LAK gives BiFeI (space group Pmn21, No. 31) (ε_[001] = -2.25%, uniaxial) a calculated band-gap energy of 0.00 eV.
PBEsol gives Co3InPbS2 (space group R-3m, No. 166) a heat of formation of -0.36 eV per atom.
PBE predicts that Cd2MgO5Zn2 (space group R3m, No. 160) has a lattice constant a of 3.380 Å, a unit-cell edge length c of 42.40 Å, a mass per unit volume of 5.461 g/cc and a ⟨d_NN⟩ of 2.044 Å.
PBE gives MoN2V (space group P3m1, No. 156) (fixed NbMoN2 cell) a ⟨d_NN⟩ of 2.178 Å and an average distance from the V site to its 6 nearest neighbors of 2.180 Å.
LDA gives wurtzite CdO (space group P63mc) a B_0 of 111 GPa. In the lab, CdO (Fm-3m) shows a bulk modulus of 150 GPa (powder, high-pressure X-ray diffraction).
PBE gives CoFe2Rh (space group Cmmm, No. 65) a DOS near E_F (about ±0.2 eV) of 0.841 states/eV per atom, a spin polarization near the Fermi level of -67.23 % and a largest local magnetic moment (spin contribution) of 3.007 μ_B.
PBE predicts that AlIn2N4Sc (space group C2, No. 5) has a mass per unit volume of 6.391 g/cc, a ⟨d_NN⟩ of 2.186 Å, a lattice constant a of 6.360 Å, a unit cell dimension b of 12.85 Å, a unit-cell edge length c of 5.532 Å and a β angle of the conventional unit cell of 124.7 °.
PBEsol predicts that SnIn (space group C2/m) has a mean atomic volume of 25.8 Å^3/atom.